Simulation summary

Q: What does non-SCC DFTB (tight binding) give for SiO2 (P6322, hexagonal) (uniaxial strain ∥ [0001]: -2.4%)?
A: The volume is 15 Å³/atom.
Experimentally, unstrained SiO2 (P3121) has a volume of 12.62 Å³/atom (diffraction).

Q: What does PBEsol give for Sc4AsS4 (I4/m, tetragonal)?
A: The volume is 19 Å³/atom.

Q: What does PBEsol give for SrO3 (P-421m)?
A: The volume is 12 Å³/atom.

Q: What does PBEsol give for Mg2CuHg3O6 (C2/m, monoclinic)?
A: The volume is 13 Å³/atom.

Task: estimate the MACE-MPA-0 (machine-learned potential) result for Zn3V2O8 (R-3m, rhombohedral) ((0001)-plane biaxial strain: -1%).
Answer: volume 12 Å³/atom

Task: estimate the rVV10 result for C2Cl4N3P (Cmcm, orthorhombic) (uniaxial strain ∥ [001]: -2%).
Answer: volume 19 Å³/atom

Task: estimate the r2SCAN result for Al6N5As (R3, rhombohedral).
Answer: volume 12 Å³/atom

Task: estimate the r2SCAN result for Cr2Zn2CoNi (Amm2).
Answer: volume 12 Å³/atom

Task: estimate the WC result for In2Sc3GaN6 (Pm, monoclinic).
Answer: volume 12 Å³/atom

Q: What does PBEsol give for Nb8CuNi3Ag12 (R-3m, rhombohedral)?
A: The volume is 16 Å³/atom.

Task: estimate the PBEsol result for Zr2CuAsP (P3m1, trigonal) (at p = 5 GPa).
Answer: volume 16 Å³/atom

Q: What does PBEsol give for SbNiF6 (R-3, rhombohedral) (at p = 3 GPa)?
A: The volume is 13 Å³/atom.

Q: What does PBEsol give for PbCdSe2 (P63mc, hexagonal) (uniaxial strain ∥ [11-20]: -4.5%)?
A: The volume is 29 Å³/atom.

Task: estimate the SevenNet-0+D3(BJ) (machine-learned potential) result for C4I2F6Te (C2/c, monoclinic).
Answer: volume 20 Å³/atom

Task: estimate the r2SCAN result for Al4NAs3 (Amm2, orthorhombic).
Answer: volume 19 Å³/atom

Q: What does r2SCAN give for LaInHgS3 (Cmcm, orthorhombic)?
A: The volume is 28 Å³/atom.

Task: estimate the r2SCAN+rVV10 result for TiMn2S6 (C2/m, monoclinic).
Answer: volume 19 Å³/atom

Task: estimate the LDA result for AgCu5P (P4/mmm).
Answer: volume 12 Å³/atom

Q: What does PET-MAD-S 1.6+D3(BJ) (machine-learned potential) give for SnPt2S4Se2 (P3m1, trigonal) ((0001)-plane biaxial strain: -0.75%)?
A: The volume is 21 Å³/atom.

Task: estimate the r2SCAN result for Bi3Sb2Se (Immm, orthorhombic).
Answer: volume 31 Å³/atom

Task: estimate the r2SCAN+D3(BJ) result for C3H5N5 (P21/c, monoclinic).
Answer: volume 9 Å³/atom
Experimentally, C3H5N5 (P21/c) has a volume of 9.31 Å³/atom (295 K, diffraction).

Task: estimate the PBEsol result for Ag3In2 (P-3m1, trigonal).
Answer: volume 20 Å³/atom

Q: What does PET-OMAD-S (machine-learned potential) give for Hf3TiP4 (P3m1, trigonal)?
A: The volume is 17 Å³/atom.

Q: What does PBEsol give for InVO4 (I41/a)?
A: The volume is 11 Å³/atom.
In experiments on InVO4 (Cmcm), the volume is 13.53 Å³/atom (diffraction).